LiIrB (Fddd, No. 70) (no spin) was studied in r2SCAN meta-GGA, where its D_calc equals 9.49 g cm⁻³, its E_coh equals 5.54 eV/atom and its total density of states (TDOS) at E_F equals 0.09 per eV per atom.

half-Heusler TiRuSb (F4̄3m, No. 216) was studied in DFT (PBE), where its net magnetic moment μ equals 0.0 μ_B/atom.

LiBF₄ (Cmcm, No. 63) was studied in HSE06 hybrid DFT, where its calculated band-gap energy equals 11.3 eV.

Within HSE06 hybrid DFT, Li₂Hg₃O₃ (Cm, No. 8) is found to have a calculated band-gap energy of 2.1 eV.

Within r2SCAN meta-GGA, MnAl₂Te₄ (I4̄, No. 82) is found to have a V/N of 32 A^3/atom.

Within HSE06 hybrid DFT, K₂MgHfSe₄ (P2/m, No. 10) is found to have a calculated band-gap energy of 1.8 eV.

Within r2SCAN meta-GGA, K₂RuBr₆ (P2₁/c, No. 14) is found to have a V/N of 31 A^3/atom.

Within HSEsol, SrHgO₂ (P6₃/mmc, No. 194) is found to have a calculated E_g^dir of 4.08 eV, a D_calc of 6.76 g cm⁻³ and an energy relative to competing phases of -168 meV/atom.

Within r2SCANh, CaZnOS (P6₃mc, No. 186) is found to have a calculated band-gap energy of 4.1 eV. Experimentally, it has a band gap of 4.27 eV (powder, diffuse reflectance).

La₂MgMoO₆ (P1̄, No. 2) was studied in r2SCAN+U, where its largest atomic magnetic moment equals 1.07 Bohr magnetons, its saturation magnetic polarisation J_s equals 0.00 T and its energy change from FM to the most stable non-FM ordering equals -6 meV per magnetic atom.

Ba(BF₄)F (Pmn2₁, No. 31) was studied in DFT (PBE), where its D_calc equals 4.03 g cm⁻³, its energy relative to competing phases equals 3 meV/atom and its E_coh equals 5.37 eV/atom.

Within r2SCAN+rVV10, CsIOCl₂ (Pba2, No. 32) is found to have a V/N of 30 A^3/atom.

Within r2SCAN+D4, NCl₅ (R3m, No. 160) is found to have a D_calc of 2.06 g cm⁻³ and an energy relative to competing phases of 351 meV/atom.

Within r2SCAN meta-GGA, EuIrGe₃ (I4mm, No. 107) is found to have a D_calc of 9.48 g cm⁻³, an energy relative to competing phases of -53 meV/atom, an E_coh of 4.83 eV/atom and a total density of states (TDOS) at E_F of 0.46 per eV per atom.

Within r2SCAN meta-GGA, GdPtAu (Pnma, No. 62) (remark: the magnetic order is undecided) is found to have a largest atomic magnetic moment of 7.06 Bohr magnetons, a saturation magnetic polarisation J_s of 1.33 T, a Fermi-level spin polarization magnitude of 18 % and an energy change from FM to the most stable non-FM ordering of 3 meV per magnetic atom.

Li₂MnSiO₄ (Pc, No. 7) was studied in r2SCAN+U, where its calculated E_g^dir equals 3.88 eV.